Computed values

According to r²SCAN, V2FeS4 (vanadium iron sulfide) (#12) has a mass per unit volume of 4.359 g/cc, an average nearest-neighbor distance of 2.364 Å, a lattice parameter a of 12.75 Å, a b lattice parameter of 3.252 Å, a c of 5.828 Å and a β angle of the conventional unit cell of 115.6 degrees. In experiments on V2FeS4 (C2/m), b = 3.276 Å (1.9 K, high-resolution powder neutron diffraction, on the paper's own axes).
According to GGA-PBEsol, BeZn3Te2S2 (#35) has a mass per unit volume of 4.966 g/cc, an average nearest-neighbor distance of 2.312 Å, a lattice parameter a of 7.896 Å, a b lattice parameter of 7.976 Å, a c of 5.570 Å and an average distance from Te to its 4 nearest neighbors of 2.537 Å.
According to r²SCAN, La5TlSe3S (#8) has a mass per unit volume of 6.614 g/cc, an average nearest-neighbor distance of 3.031 Å, a lattice parameter a of 13.80 Å, a b lattice parameter of 6.156 Å, a c of 9.752 Å and a β angle of the conventional unit cell of 135.0 degrees.
According to r²SCAN, Hg2SnGeAs3P (P1) has a mass per unit volume of 6.731 g/cc, an average nearest-neighbor distance of 2.465 Å, a lattice parameter a of 5.987 Å, a b lattice parameter of 6.010 Å, a c of 7.170 Å and an average distance from As to its 4 nearest neighbors of 2.601 Å.
At the GGA-PBEsol level, Sr4Pt4InGaSn6 (#1) shows a mass per unit volume of 8.825 g/cc, an average nearest-neighbor distance of 2.830 Å, a lattice parameter a of 6.149 Å, a b lattice parameter of 8.741 Å, a c of 8.742 Å and an average distance from In to its 3 nearest neighbors of 2.801 Å.
According to GGA-PBEsol, Y2MnSeS3 (#166) has a mass per unit volume of 4.025 g/cc, an average nearest-neighbor distance of 2.509 Å, a lattice parameter a of 7.788 Å, a c of 19.23 Å, an average distance from S to its 4 nearest neighbors of 2.638 Å and an average distance from Se to its 4 nearest neighbors of 2.738 Å.
According to r²SCAN, La8Sb2Te4SeS (#12) has a mass per unit volume of 6.269 g/cc, an average nearest-neighbor distance of 3.121 Å, a lattice parameter a of 15.59 Å, a b lattice parameter of 9.010 Å, a c of 9.083 Å and a β angle of the conventional unit cell of 124.8 degrees.
At the r²SCAN level, Y4Hf2AsP5 (#12) shows a mass per unit volume of 6.166 g/cc, an average nearest-neighbor distance of 2.737 Å, a lattice parameter a of 20.43 Å, a b lattice parameter of 3.899 Å, a c of 6.754 Å and a β angle of the conventional unit cell of 109.3 degrees.